## B6N5As (R32)
HSE06@PBE results
computed minimum direct energy gap: 2.463 eV

## S5SeSn6 (Amm2), external pressure of 1 GPa
HSE06 hybrid DFT results
computed minimum direct energy gap: 0.306 eV

## zinc-blende magnesium selenide
DFT (PBEsol) results
computed minimum direct energy gap: 2.521 eV
measured: band gap 4.05 eV (zinc blende, 300 K)

## rutile titanium(IV) oxide, biaxially strained by +1.5% in the (100) plane
DFT (PBEsol) results
computed minimum direct energy gap: 1.814 eV
measured: unstrained TiO2 (rutile, P42/mnm): smallest direct gap 3.2 eV

## Al3N6ScY2 (P3m1)
r2SCAN meta-GGA results
computed minimum direct energy gap: 2.902 eV

## BiO4PTa2Te4 (Cm)
DFT (PBEsol) results
computed minimum direct energy gap: 0.237 eV

## B-Ta2O5 (C2/c), +2.25% biaxial strain in the (010) plane
HSE06@PBE results
computed minimum direct energy gap: 5.003 eV
measured: unstrained Ta2O5 (Amm2): band gap 4.0 eV (powder, diffuse reflectance)

## cubic calcium difluoride
WC+SOC results
computed minimum direct energy gap: 7.578 eV
measured: smallest direct gap 11.7 eV (fluorite, single crystal, Γ15-Γ1 interband transition, above exciton peak, reflection spectra)